{"compound": "diamond cubic Si", "system": "(001) slab, film thickness: 8.2 Å, termination: H", "method": "HSE06@PBE", "ionization energy [eV]": 5.52}
{"compound": "Sc4SeTe5", "space_group": "Cm", "method": "rev-vdW-DF2", "mean spacing of the layers [Å]": 9.915}
{"compound": "Ga3AlAs4", "space_group": "P3m1", "system": "neutral Ga vacancy (site 1 of 3), 32-atom cell, from the pure elements", "method": "PET-OMat-S (machine-learned potential)", "formation energy [eV]": 3.03}
{"compound": "tetragonal FeS", "system": "two-dimensional (2D) nanosheet, N = 2 layers", "method": "rVV10", "remark": "doubtful", "density of states within about 0.2 eV of the Fermi level [states/eV per atom]": 0.530}
{"compound": "pyrophanite (MnTiO3)", "space_group": "R-3", "method": "revTPSS", "largest spin moment on one atom [μB]": 4.297, "lab value": "ordered moment = 4.55 μB (for Mn, at 4.2 K, by neutron diffraction)"}
{"compound": "Ge2PBr", "space_group": "Pmn21", "method": "GGA-PBE", "remark": "doubtful: it includes the strain energy of another functional's geometry", "formation energy [eV/atom]": -0.25}
{"compound": "layered hexagonal AlN", "space_group": "P6₃/mmc", "system": "(10-10) slab, 14.3 Å thick layer", "method": "revPBE+D3", "remark": "doubtful: it includes the strain energy of another functional's geometry", "surface energy [J/m2]": 2.49}
{"compound": "monoclinic ordered Sb₂S₁.₅Te₁.₅", "space_group": "C2/m", "method": "PET-OMat-S (machine-learned potential)", "remark": "doubtful: it relaxed to a cell whose proportions differ from the given one's by over 8%", "shear modulus (Hill average) [GPa]": 5.82, "Young's modulus (Hill average) [GPa]": 14.40, "Poisson's ratio (Hill average)": 0.237, "longitudinal speed of sound in a polycrystal [km/s]": 1.829, "transverse speed of sound in a polycrystal [km/s]": 1.073, "elastic Debye temperature [K]": 111.9}